Calculated properties

crystal  symmetry  case  functional  remark  result  measured
monoclinic MgNiO2  C2/m  -  GGA-PBE  doubtful  a-axis length 15.49 angstrom; unit cell dimension b 2.994 angstrom; cell parameter along the c axis 5.145 angstrom; crystal density 5.083 g/cc; mean NN distance 2.097 angstrom; interaxial angle β in the conventional cell 109.2 degrees  -
trigonal CaMn2PAs  P3m1  external pressure of 8 GPa  GGA-PBE  -  highest spin moment of any atom 2.983 μ_B  -
Zn3SeTe2  P3m1  +2% biaxial strain in the (0001) plane, other dimensions held  r²SCAN  -  effective mass of electrons 0.13 m₀  -
GeSi7C8  P3m1  +2% uniaxial strain along [0001]  PBE0@PBE  -  calculated bandgap energy 3.42 eV  -
monoclinic Fe7Co  P2/m  ε_[010] = -2%, uniaxial  GGA-PBEsol  -  total magnetic moment per atom 2.19 μB per atom  -
rhombohedral LiBiO3  R-3  -  GW (G₀W₀@PBE)  -  calculated bandgap energy 2.21 eV  LiBiO3 (Pccn): optical gap = 1.7 eV (diffuse reflectance)
InP  -  -  GW (G₀W₀@PBE)  -  calculated smallest direct gap 1.117 eV  band gap = 1.29 eV (298 K)
tetragonal Sr2TiRuO6  I4/m  -  GGA-PBE  -  crystal density 5.673 g/cc; mean NN distance 2.111 angstrom; a-axis length 5.573 angstrom; cell parameter along the c axis 7.921 angstrom; average Ru-site bond length (6 nearest neighbors) 1.990 angstrom  -
trigonal AuCuSnIn  P3m1  -  GGA-PBE  -  volume 21.2 A^3/atom  -
orthorhombic ZrVW  Imma  -1.5% isotropic strain within the (001) plane  rev-vdW-DF2  -  electronic density of states near the Fermi level (within about 0.2 eV) 1.100 states/eV per atom; ΔE vs. the undeformed cell 5.146 meV/atom; average of the two in-plane principal stresses (tension taken as positive) -3.412 GPa  -
CsCl-type CuZr  -  ε_[110] = -1.6%, uniaxial  GGA-PBE  -  volume 17.4 A^3/atom  -
cubic Zr3TiO8  Pm-3m  -  GGA-PBEsol  -  calculated smallest direct gap 1.692 eV  -
monoclinic Hf3CN2  C2/m  -  PET-MAD-S 1.6 (machine-learned potential)  -  bulk elastic modulus 221 GPa  -
Ga4TeSeS2  -  freestanding sheet, both in-plane lattice constants changed by +1%  PBEsol+D3(BJ)  doubtful  ionization energy 5.47 eV  -
cubic NbAs  Fm-3m  -  GGA-PBEsol  -  bulk elastic modulus 160 GPa  NbAs (tetragonal, I41md): bulk modulus = 179.6 GPa (powder, 300 K, high-pressure XRD)
trigonal GeSi3  P3m1  -3% isotropic strain within the (0001) plane  Tersoff (force field)  without LO-TO splitting  top zone-centre optical mode 553 cm^-1  Si0.75Ge0.25 (diamond-type random alloy, Fd-3m): highest zone-centre phonon = 502 cm⁻¹ (film, 300 K, Raman scattering)
monoclinic GeSn5O6  Cm  -  LAK  doubtful: it includes the strain energy of another functional's geometry  formation enthalpy -1.39 eV per atom  -
HfZrMoSe6  -  freestanding sheet  LDA  -  electronic density of states near the Fermi level (within about 0.2 eV) 0.548 states/eV per atom; DOS spin polarization near E_F 15.61 %; highest spin moment of any atom 1.009 μ_B  -
WMoTe4  -  sheet, +2% uniaxial strain along a shortest lattice vector  GGA-PBE  -  vacuum work function 4.54 eV  -
orthorhombic MgGeO2  Amm2  external pressure of 10 GPa  GGA-PBEsol  -  calculated bandgap energy 0.79 eV  -
trigonal CdZnO2  P3m1  +1% isotropic strain within the (0001) plane  MACE-MPA-0 (machine-learned potential)  -  minimum optical phonon frequency ω_min at the Γ point (imaginary modes negative) 69.80 cm^-1  -
rhombohedral BiFeO3  -  +2.4% isotropic strain within the (0001) plane  GGA-PBEsol  doubtful  effective mass of electrons 3.20 m₀  -
SbBN2  Pmma  on the lattice of AlBN2  rev-vdW-DF2  -  mean NN distance 1.500 angstrom; average Sb-site bond length (3 nearest neighbors) 1.901 angstrom  -
tetragonal Cs2ClBr  P4/mmm  -3% isotropic strain within the (001) plane  GGA-PBEsol  -  out-of-plane strain ε_⊥ for the (001) orientation 1.736 %  -
tetragonal Sc2O2Se  I4/mmm  -  GGA-PBE  -  volume 15.1 A^3/atom  -
trigonal Ge5Si7  P3m1  -  GGA-PBE  -  effective mass of electrons 0.31 m₀  -
tetragonal LiAlCl4  P-42c  -  GGA-PBE  -  minimum optical phonon frequency ω_min at the Γ point (imaginary modes negative) 40.16 cm^-1  -
monoclinic MnFe2PdNi2  Cm  -  SevenNet-l3i5 (machine-learned potential)  -  minimum optical phonon frequency ω_min at the Γ point (imaginary modes negative) 88.64 cm^-1  -
orthorhombic HfZrSi2O8  Pmmm  -  PET-OMat-S (machine-learned potential)  -  volume 10.7 A^3/atom  -
trigonal ZrMo2O8  P-3m1  +1.5% isotropic strain within the (0001) plane  PET-OMat-S+D3(BJ) (machine-learned potential)  -  volume 16.2 A^3/atom  unstrained ZrMo2O8 (C2/c): volume = 13.00 Å³/atom (diffraction)
monoclinic MgCd2Zn3O6  Cm  +2.4% isotropic strain within the (100) plane  r²SCAN  -  volume 13.5 A^3/atom  -
orthorhombic SnSi3O8  Fmm2  -  GGA-PBEsol  -  effective mass of electrons 0.88 m₀  -